VCo2Pt6 [C2/m] by r²SCAN -> net magnetization 0.38 μB/atom
triclinic C18H20O4 [P-1, #2] by r2SCAN+rVV10 -> volume per atom 8.3 Å³ per atom; vs experimental value: volume 9.08 Å³/atom (293 K, diffraction)
monoclinic SnSeS [C2/m, #12] by r2SCAN+rVV10 -> m_dh* 1.5 m0, N_V (300 K) 4.4e+19 cm^-3, valence-band separation E_v1 − E_v2 0.24 eV
triclinic C26H18N4 [P-1, #2] by r2SCAN+rVV10 -> elastic stiffness C44 3.9 GPa, elastic stiffness C55 3.3 GPa, elastic stiffness C66 8.0 GPa, elastic stiffness C14 -0.6 GPa, elastic stiffness C15 -0.2 GPa, elastic stiffness C16 0.4 GPa
NbRh [Amm2] by r²SCAN -> formation energy per atom -0.43 eV atom⁻¹
monoclinic Ho(SO4)(OH) [P21/c, #14] by r2SCAN shifted to the HSE06 gap -> index of refraction for b-polarized light (589 nm) 1.71, refractive index at 589 nm for light polarized at 57° to a 1.72, n(589 nm) at 15° from c 1.72
Sr2HfZrP4 [P2/m] by r²SCAN -> shear modulus μ 55.9 GPa, modulus of elasticity 137 GPa, Poisson's ratio σ 0.22, ρ 5.15 g/cm³, hydrostatic bulk modulus 82.0 GPa, universal anisotropic index 0.64
monoclinic MnNb2Te4 [C2/m, #12] by r²SCAN -> net magnetization 0.00 μB/atom
CaAgBi [P63mc] by r2SCAN+rVV10 -> average atomic basin volume of calcium from Bader analysis 14.9 Å³, average atomic basin volume of silver from Bader analysis 25.3 Å³, average atomic basin volume of bismuth from Bader analysis 38.0 Å³
tetragonal Ra2NdCu2NbO8 [P4/mmm, #123] by r²SCAN -> magnitude of the Cu spin magnetic moment with spin-orbit coupling, excluding 4f moments 0.50 μ_B
Y3Mg2Au3Zn [Amm2] by r²SCAN -> plasma frequency 3.88 eV, Fermi velocity v_F (rms) 4.34 ×10⁵ m/s, resistivity–mean free path product (ρλ) 15.9 ×10⁻¹⁶ Ω m², ω_p,min 3.14 eV, Drude plasma energy (maximum over directions) 4.87 eV, ρλ along the most favorable axis 9.25 ×10⁻¹⁶ Ω m²
orthorhombic LaY2In [Imm2, #44] by r²SCAN -> Re ε_r at 633 nm wavelength -2.2, ε″(633 nm) 22
trigonal Cs2RbNiBr6 [P-3m1, #164] by r2SCAN+U+rVV10 -> plasma frequency 0.99 eV, Fermi velocity v_F (rms) 2.62 ×10⁵ m/s, resistivity–mean free path product (ρλ) 135 ×10⁻¹⁶ Ω m², ω_p,min 0.04 eV, Drude plasma energy (maximum over directions) 1.21 eV, ρλ along the most favorable axis 90.0 ×10⁻¹⁶ Ω m²
orthorhombic C4H8N2O4 [Pbca, #61] by r2SCAN+rVV10 -> 2p orbital population per N atom (occupied states) 3.8, barycentre of the filled part of the N 2p band referenced to the valence band edge E_v -5.05 eV
monoclinic Y3Ru2Zn4 [C2/m, #12] by r²SCAN -> density of states at the Fermi level 0.45 per eV per atom
triclinic RbCrAs2O7 [P-1, #2] by r2SCAN+U -> average atomic basin volume of rubidium from Bader analysis 26.0 Å³, average atomic basin volume of chromium from Bader analysis 7.7 Å³, average atomic basin volume of arsenic from Bader analysis 7.8 Å³, average atomic basin volume of oxygen from Bader analysis 15.6 Å³
rhombohedral Sc2SnC [R-3m, #166] by r²SCAN -> Sc 3d PDOS at E_F (states/eV/Sc atom) 0.54, Sn 5s PDOS at E_F (states/eV/Sn atom) 0.030, Sn 5p PDOS at E_F (states/eV/Sn atom) 0.30, C 2p PDOS at E_F (states/eV/C atom) 0.019
Zr2Fe15Al2 [R-3m] by r²SCAN -> ρλ figure of merit along the worst transport axis 20.3 ×10⁻¹⁶ Ω m², transport spin polarization 66 %
orthorhombic BaCuAs2 [Fmm2, #42] by r²SCAN -> average partial charge on barium by Bader partitioning 1.31 e, average partial charge on copper by Bader partitioning 0.18 e, average partial charge on arsenic by Bader partitioning -0.74 e
monoclinic CuAg2Zn4 [C2/m, #12] by r²SCAN -> bare Drude plasma energy 7.34 eV, smallest eigenvalue of the unscreened plasma frequency tensor 6.49 eV, lowest plasmon energy 10.58 eV, localized surface plasmon resonance quality factor −ε_1/ε_2 at 633 nm 1.4, α_s (opaque sample) 20 %, VLT (10 nm film) 21 %
monoclinic TiNb2O6 [C2, #5] by r2SCAN+U -> average partial charge on titanium by Bader partitioning 2.07 e, average partial charge on niobium by Bader partitioning 2.70 e, average partial charge on oxygen by Bader partitioning -1.25 e
monoclinic La8Co2N [C2/m, #12] by r²SCAN -> plasma frequency 2.03 eV, Fermi velocity v_F (rms) 2.33 ×10⁵ m/s, resistivity–mean free path product (ρλ) 30.4 ×10⁻¹⁶ Ω m², ω_p,min 1.73 eV, Drude plasma energy (maximum over directions) 2.43 eV, ρλ along the most favorable axis 22.4 ×10⁻¹⁶ Ω m²
monoclinic Ca2Pd(PO4)2 [C2/m, #12] by r2SCAN shifted to the HSE06 gap -> photon energy at which the direct absorption coefficient reaches 1 μm⁻¹ 3.87 eV, theoretical absorption threshold measured from the band-gap energy 0.19 eV, photon energy at which the direct absorption coefficient reaches 10 μm⁻¹ 5.09 eV, direct-transition absorption coefficient α(589 nm) 0.00 per μm, ideal solar conversion efficiency of a 0.5 micron thick PV cell without phonon-assisted absorption 0.2 %
orthorhombic LiSc(BH4)4 [Ccc2, #37] by r²SCAN -> theoretical minimum vertical gap between the valence and conduction bands 5.15 eV
monoclinic Ir5CuGa6 [P2/m, #10] by r²SCAN -> width of the energy range where the principal components of Re ε differ in sign 0.00 eV, mean ε2 over 800–2500 nm (interband only, no Drude term) 32
Ba5Al5Sb [P-6m2] by r²SCAN -> 5p orbital population per Ba atom (occupied states) 6.0, occupied Ba 5p band centre relative to E_F -14.45 eV, 3p orbital population per Al atom (occupied states) 2.7, 5s orbital population per Sb atom (occupied states) 1.8, occupied Sb 5s band centre relative to E_F -8.93 eV, 5p orbital population per Sb atom (occupied states) 4.8
skutterudite Ge3Ir2S3 by HSE06 -> theoretical minimum vertical gap between the valence and conduction bands 1.84 eV, theoretical SOC-corrected band gap 1.59 eV, theoretical direct band gap with SOC 1.84 eV
cubic CuAl2S4 [Fd-3m, #227] by r²SCAN -> average partial charge on copper by Bader partitioning 0.68 e, average partial charge on aluminum by Bader partitioning 2.37 e, average partial charge on sulfur by Bader partitioning -1.35 e
HfZrRuIr [F-43m] by r²SCAN -> reflectance at 450 nm 44 %, reflectance at 550 nm 45 %, reflectance at 633 nm 43 %, reflectance at 650 nm 43 %
monoclinic MnFe3As4 [Pm, #6] by r²SCAN -> plasma frequency 1.72 eV, Fermi velocity v_F (rms) 2.44 ×10⁵ m/s, resistivity–mean free path product (ρλ) 43.3 ×10⁻¹⁶ Ω m², ω_p,min 1.34 eV, Drude plasma energy (maximum over directions) 1.89 eV, ρλ along the most favorable axis 35.3 ×10⁻¹⁶ Ω m²
hexagonal Na3Ba3SbAs2 [P-62m, #189] by HSE06 -> theoretical minimum vertical gap between the valence and conduction bands 1.49 eV, theoretical SOC-corrected band gap 1.42 eV, theoretical direct band gap with SOC 1.42 eV
orthorhombic Ba4AgCuO6 [Cmcm, #63] by r2SCAN+U -> average atomic basin volume of silver from Bader analysis 19.6 Å³, average atomic basin volume of barium from Bader analysis 23.7 Å³, average atomic basin volume of copper from Bader analysis 11.3 Å³, average atomic basin volume of oxygen from Bader analysis 14.4 Å³